Computed values

formula & space group & system & theory & atomic volume [Å3/atom] & experiment \\
\hline
Ru$_{6}$CuRhAl$_{16}$ & C2/m & (001) plane strained biaxially by +1% & PET-OMAD-S (machine-learned potential) & 13.8 & - \\
CdZn2HgSe3Te & Cm & Cm order with 50% unlike pairs & PET-OMat-S (machine-learned potential) & 28.4 & - \\
PtCo$_{2}$CuRuAl$_{5}$ & Cm & under uniaxial strain of -3% in the [010] direction & DFT (r2SCAN) & 13.7 & - \\
KNi$_{2}$Se$_{2}$ & I4/mmm & - & vdW-DF-cx & 19.4 & volume 20.49 Å³/atom (300 K, diffraction) \\
Ba$_{4}$YSbO$_{8}$ & Cmmm & - & hybrid DFT (HSE06) & 17.0 & - \\
Mo$_{3}$RuCN & Imm2 & - & DFT (r2SCAN) & 12.0 & - \\
AuScO$_{2}$ & R$\bar{3}$m & - & SevenNet-l3i5 (machine-learned potential) & 14.3 & - \\
Al$_{4}$B$_{3}$As$_{7}$ & Imm2 & - & DFT (PBEsol) & 18.6 & - \\
Fe$_{4}$Ni$_{8}$In$_{3}$Ga & Pm$\bar{3}$m & - & MACE-MPA-0 (machine-learned potential) & 13.3 & - \\
CaVB$_{3}$O$_{7}$ & Cmme & - & PBE+U & 9.2 & - \\
W$_{3}$Nb$_{3}$Pt$_{2}$ & Pmm2 & - & PET-OMat-S (machine-learned potential) & 16.8 & - \\
CrGa & Pm-3m & -1.6% uniaxial strain along [111] & DFT (PBEsol) & 13.6 & unstrained CrGa (R-3m): volume 13.78 Å³/atom (diffraction) \\
ordered Sb$_{2}$Se$_{0.5}$Te$_{2.5}$ & Imm2 & - & DFT (PBEsol) & 29.7 & - \\
La2CuO4 & Cmce & -3% biaxial strain in the (001) plane & DFT (PBEsol) & 13.1 & unstrained La2CuO4 (Cmce): volume 13.63 Å³/atom (diffraction) \\
Ga$_{4}$AlP$_{2}$As$_{3}$ & Imm2 & (010) plane strained biaxially by +1.2% & DFT (PBEsol) & 22.1 & - \\
LiVPtZn & F$\bar{4}$3m & - & hybrid DFT (HSE06) & 13.3 & - \\